Simulation summary

At the r2SCAN, from the optical spectrum level, AlWB [Cmcm] shows a ħω_p (Drude) of 3.53 eV. At the r2SCAN+rVV10 level, Sr3As8P6 [P21/c] shows an E_f of -0.52 eV/atom. According to r2SCAN+rVV10 with independent particles and HSE06's gap, ordered Ga0.5Al0.5Se [R3m] has an independent-particle electronic dielectric constant of 6.58, a spread of the absorption onset energy E_onset between polarisations of 0.91 eV, a theoretical maximum solar cell efficiency for a film 500 nm thick of 9.2 % and an α(589 nm) of 0.00 per μm. At the r²SCAN level, AuNa2As [Cmcm] shows an E_f of -0.58 eV/atom. At the r2SCAN, from the optical spectrum level, LiTe2 [P-3m1] shows a ħω_p (Drude) of 5.89 eV. According to r2SCAN+rVV10, Ni2YKTe4 [P4mm] has a width of the photon-energy interval showing hyperbolic behaviour of 0.82 eV, a C*ab of 13, a CIE L* of 73, a color coordinate a* of 10, a colour coordinate b* of 8 and a smallest eigenvalue of the plasma frequency tensor of 0.68 eV. At the r2SCAN, for the best-conducting or the mean polarisation level, Nb2N3 [Immm] shows a lowest plasmon excitation energy (polarization-averaged or polarized along the best-conducting direction) of 13.82 eV. At the r²SCAN level, CoNb4Si [P4/mcc] shows an α²F-weighted log-average phonon energy from r2SCAN of 19.0 meV, a clean-limit London penetration depth (r2SCAN) of 95 nm, a clean-limit coherence length of 27 nm, a relative width of the superconducting gap distribution on the Fermi surface (r2SCAN functional) of 33 % and a λ⟨ω²⟩ (r2SCAN) of 339 meV². According to r²SCAN, TaURb3O7 [Cmcm] has a magnetic moment per atom of 0.00 Bohr magnetons per atom. At the HSE06 level, C1b AgMgAs shows a calculated band gap of 0.17 eV. At the r²SCAN level, PdCu2Cs4S6 [C2/m] shows a volume of 32.2 Å^3/atom. According to rev-vdW-DF2, SnClF [Pnma] has a mass density of 4.28 g cm⁻³ and an E_compound − E_competing phases of -9 meV atom⁻¹. At the vdW-DF-cx level, CsHI2Cl2 [Cm] shows a magnetic moment per atom of 0.00 Bohr magnetons per atom. At the r2SCAN+rVV10 level, K3Mg2Cl7 [I4/mmm] shows a pressure derivative of the average refractive index (dn/dP) of 11.35 10⁻³ per GPa, a stress-optical constant C_max of 3.26 per TPa, a maximum acousto-optic figure of merit M2 for longitudinal waves of 2.66 10⁻¹⁵ s³/kg and a largest Brillouin scattering figure of merit n⁷p²/ρv of 102 10⁻⁹ m² s/kg. At the r2SCAN with independent particles and HSE06's gap, at 589 nm level, Sn2Na7I11 [C2/m] (gap: HSE06, wavelength: 589, thickness: 500) shows a sub-direct-gap refractive index n(589 nm) of 2.56 and a birefringence Δn at 589 nm for a photon energy below the direct gap of 1.088. According to r2SCAN+rVV10, ordered K0.5Na0.5Cl [Imma] has a static dielectric constant of 8.3. According to Boltzmann equation in PET-MAD, on a structure that the potential relaxed and DFT didn't, TaAl2KO6 [R-3] (temperature: 300) has an orientationally averaged κph at T = 300 K from the BTE with MLIP force constants of 4.30 W m⁻¹ K⁻¹, a largest principal value of the lattice thermal conductivity tensor at 300 K (machine learning interatomic potential, phonon BTE) of 5.77 W m⁻¹ K⁻¹, a Boltzmann-transport lattice thermal conductivity κl along the poorest-conducting direction at 300 K from a machine-learned force field of 1.35 W m⁻¹ K⁻¹, a max/min LTC anisotropy at 300 K (MLIP-BTE) of 4.26, an average isotopically pure lattice thermal conductivity at 300 K (BTE, machine-learning potential) of 4.31 W m⁻¹ K⁻¹ and a mean relative phonon linewidth at 300 K (BTE, machine-learning potential) of 3.0 %. According to optB86b-vdW, GeSe [Pmmn] has an E_f of -0.24 eV/atom. In the lab, GeSe (Pnma) shows a formation enthalpy of -50.3 kJ/mol (298.15 K). At the r²SCAN level, ScCoCa3O6 [R-3c] shows a volume of 11.5 Å^3/atom. According to r²SCAN, Pd2B [Pnnm] has a planar-surface αs of 46 %, a plasmonic quality factor −ε1/ε2 at 633 nm of 0.00, a reflectance R at λ = 633 nm of 39 % and a T_vis (daylight, 10 nm thick film) of 32 %. According to r²SCAN, InCd2Ca [Fm-3m] has a planar-surface αs of 26 %, a plasmonic quality factor −ε1/ε2 at 633 nm of 0.91, a reflectance R at λ = 633 nm of 71 %, a T_vis (daylight, 10 nm thick film) of 23 % and a polarization contrast in reflectance at 633 nm of 0 points. At the r²SCAN level, Sn5AsSe4 [I4/m] shows a magnetic moment per atom of 0.00 Bohr magnetons per atom. At the Boltzmann equation in PET-OMat (on a structure that the potential relaxed and DFT didn't) level, NiSrF6 [R-3] (temperature: 300) shows a cutoff MFP giving half of the total lattice thermal conductivity at 300 K by the BTE with a machine-learned force field of 2.9 nm. At the GGA-PBEsol level, Ta2CrB6 [P6/mmm] shows a volume of 8.6 Å^3/atom. According to r2SCAN+rVV10, YTlS2 [R-3m] has an E_f of -1.74 eV/atom. According to HSE06, NaAuSc2O4 [P-3m1] has a calculated band gap of 3.14 eV. At the r²SCAN level, TaBiO4 [C2221] shows a magnetic moment per atom of 0.00 Bohr magnetons per atom. At the r²SCAN level, HgCuSi3As5 [P1] shows a highest hole effective mass in any crystal direction of 1.67 m_0, an energy separation between the highest and second-highest valence bands at the VBM k-point of 0.22 eV, a minimum energy separation to the next conduction band for states near the CBM of 1.06 eV, a minimum splitting between the top two valence bands near the VBM of 0.15 eV and a max(⟨me*⟩, ⟨mh*⟩) of 0.28 m_0. According to r²SCAN, B33 NiTi has a volume of 13.5 Å^3/atom. Measurements on NiTi (P21/m) find a volume of 13.73 Å³/atom (diffraction). According to r²SCAN, AlBe2La [Cmmm] has an E_f of 0.11 eV/atom. According to r²SCAN, Cs3AsO4 [I-42m] (gap: HSE06, wavelength: 589, thickness: 500) has a calculated Kane energy at the minimum direct band gap of 0.07 eV. At the r²SCAN level, SnOsZr [P-62m] shows an E_f of -0.45 eV/atom.